PBEsol run on ordered Mg0.75Cd0.25O in P-43m finished: volume = 12.9 Å³ per atom
r2SCAN run on PtIr2Cu3 in P-6m2, (0001) biaxial strain, ε = +2.25% finished: volume = 13.7 Å³ per atom
PET-MAD-S 1.6 (machine-learned potential) run on GaAl2P3 in P3m1 finished: volume = 20.4 Å³ per atom
r2SCAN run on Rb2NaRhI4Br2 in C2/m, at 4 GPa finished: volume = 30.8 Å³ per atom
PET-MAD-S 1.6 (machine-learned potential) run on GeSSe in Cc finished: volume = 26.2 Å³ per atom
HISS run on In2Ga2BAs5 in I-4m2, uniaxial [110] strain of +3% finished: volume = 22.8 Å³ per atom
HSE06 run on SrCaIr2Fe2Sn4 in C222 (remark: not the ground state) finished: volume = 22.3 Å³ per atom
PET-OMat-S (machine-learned potential) run on AgTlTe in Cmcm (remark: doubtful: it relaxed to a cell whose proportions differ from the given one's by over 8%) finished: volume = 31.4 Å³ per atom [experiment: AgTlTe (Pnma): volume 27.63 Å³/atom (diffraction)]
r2SCAN run on Os2B3 in P6_3/mmc finished: volume = 9.6 Å³ per atom
LDA+U run on cobalt phosphoselenide in P2_13 finished: volume = 13.8 Å³ per atom
PBEsol run on Mn2As in P4/nmm finished: volume = 13.0 Å³ per atom [experiment: volume 14.86 Å³/atom (diffraction)]
vdW-DF3-opt2 run on Ru2PtNi in Cmmm, +0.8% biaxial strain in the (100) plane finished: volume = 13.5 Å³ per atom
HSE06 run on SnHg2ZnTe4 in P3m1 finished: volume = 36.0 Å³ per atom
r2SCAN+SOC run on Sr2Ta2O7 in Cmcm, at 10 GPa finished: volume = 13.0 Å³ per atom [experiment: Sr2Ta2O7 (Cmc21) at ambient pressure: volume 13.84 Å³/atom (diffraction)]
PET-MAD-S 1.6+D3(BJ) (machine-learned potential) run on In2S3 in Cm finished: volume = 22.7 Å³ per atom [experiment: In2S3 (R-3c): volume 21.83 Å³/atom (diffraction)]
GFN1-xTB (tight binding) run on zirconium monosulfide in P4/nmm finished: volume = 20.1 Å³ per atom [experiment: volume 19.88 Å³/atom (diffraction)]